formula & space group & system & method & remark & result & lab value \\
\hline
stishovite (SiO$_2$) & P4$_2$/mnm, #136 & - & HSE06@PBE & - & computed VBM–CBM gap 7.31 eV & optical gap = 8.75 eV (single crystal, 290 K, optical absorption threshold) \\
AlB2-type ScB2 & P6/mmm & - & BLYP & doubtful: it includes the strain energy of another functional's geometry & formation energy -0.86 eV per atom & formation enthalpy = -63.3 kcal/mol (298 K) \\
GeC & P3m1, #156 & neutral Ge vacancy (V$_{Ge}$) (site 4 of 5), cell size N$_{atoms}$ = 30 & DFT (PBEsol) & doubtful & cell spin magnetic moment 2 Bohr magnetons & - \\
CuPt-ordered Ga2PAs & R3m & neutral Ga vacancy (next to 1 As and 3 P), 28-atom cell & DFT (PBE) & - & mean radial displacement of the defect's first coordination shell (positive outward) -0.138 Å; maximum change in position of a host atom 0.271 Å & - \\
kyanite (Al$_2$SiO$_5$) & - & Pb on the Al site (Pb$_{Al}$) (site 3 of 4), 1-in-8 replacement & DFT (PBEsol) & - & energy of substitution 7.96 eV & - \\
Cd$_4$IBr$_5$Cl$_2$ & - & two-dimensional (2D) nanosheet & PBE0@PBE & - & computed VBM–CBM gap 4.83 eV & - \\
ordered Si$_{2.5}$Ge$_{0.5}$C & P$\bar{4}$2m, #111 & - & PET-OMAD-S (machine-learned potential) & doubtful: the cell and its end members may not have kept one structure & ΔE$_{mix}$ vs. P$\bar{4}$3m Si$_5$Ge$_3$ and P$\bar{4}$3m Si$_5$C$_3$ 126.2 meV per atom & - \\
SbAsP$_2$ & P1, #1 & two-dimensional (2D) nanosheet, 2 ML & r2SCAN+D3(BJ) & doubtful & ionisation energy 3.75 eV & - \\
Lu$_2$In$_3$N$_5$ (001) & Immm, #71 & film 8.3 angstroms in thickness & DFT (PBE) & - & workfunction 4.66 eV & - \\
epsilon-TaN (10$\bar{1}$0) & P$\bar{6}$2m, #189 & film 15.1 angstroms in thickness & DFT (PBEsol) & doubtful: it includes the strain energy of another functional's geometry & γ$_{surf}$ 3.70 J/m2 & - \\
TaVN$_2$ & P321, #150 & - & DFT (PBE) & - & computed VBM–CBM gap 0.00 eV & - \\
Te$_6$O$_{11}$Br$_2$ & Cmcm, #63 & neutral O vacancy (V$_{O}$) (site 1 of 4), 38-atom host supercell, chemical potentials taken from the elemental phases & r2SCAN+D3(BJ) & doubtful: it includes the strain energy of another functional's geometry & defect formation energy 2.89 eV & - \\
PbSb2O6 & P-31m & (11-20) surface, 10.8 Å film & DFT (PBEsol) & - & electron affinity (EA) 4.95 eV & - \\
FeB-type TiSi (100) & Pnma, #62 & film 6.5 angstroms in thickness & DFT (PBE) & doubtful: it includes the strain energy of another functional's geometry & γ$_{surf}$ 2.34 J/m2 & - \\
NaCl-type ScBi (110) & - & film 8.4 angstroms in thickness & DFT (PBEsol) & - & density of states within about 0.2 eV of the Fermi energy 0.403 states/eV per atom & - \\
RbKSe3 & Cm & - & DFT (r2SCAN) & - & effective mass of electrons 0.45 m0 & - \\
ordered ZnTe$_{0.25}$Se$_{0.75}$ & P$\bar{4}$3m, #215 & neutral Te on the Se site (Te$_{Se}$), 32-atom host supercell, chemical potentials taken from the elemental phases & DFT (r2SCAN) & - & defect formation energy 0.63 eV & - \\
Nb4Si3C & Pm-3m & - & DFT (PBE) & - & ρ 6.217 g/cc; average nearest-neighbor distance ⟨d$_{NN}$⟩ 2.500 Å; lattice parameter along the a axis 5.000 Å; mean C–neighbor distance (6 nearest neighbors) 2.500 Å; mean Si–neighbor distance (6 nearest neighbors) 2.500 Å & - \\
Ag$_2$As$_2$S$_3$Te$_3$ & Cm, #8 & - & DFT (r2SCAN) & doubtful: it includes the strain energy of another functional's geometry & formation energy 0.02 eV per atom & - \\
WMoS$_2$Te$_2$ & P$\bar{6}$m2, #187 & neutral Te on the Mo site (Te$_{Mo}$), 24-atom host supercell, chemical potentials taken from the elemental phases & SevenNet-0 (machine-learned potential) & doubtful: it includes the strain energy of another functional's geometry & defect formation energy 2.50 eV & - \\
PtBi$_2$ & P31m, #157 & neutral Bi vacancy (V$_{Bi}$) (site 3 of 3), platinum-rich, 27 atoms/cell & DFT (r2SCAN) & - & defect formation energy 0.90 eV & - \\
K$_2$MgCl$_4$ (100) & I4/mmm, #139 & film 4.9 angstroms in thickness & PBE+D3(BJ) & doubtful: it includes the strain energy of another functional's geometry & γ$_{surf}$ 0.27 J/m2 & - \\
Al2PSb & R3m & neutral P-on-Al antisite (next to 3 P and 1 Sb), 28-atom cell, from the pure elements & r2SCAN+D4 & - & defect formation energy 2.80 eV & - \\
Sn$_2$SiGeO$_8$ & Immm, #71 & - & DFT (LDA) & - & mean Si–neighbor distance (6 nearest neighbors) 1.820 Å & - \\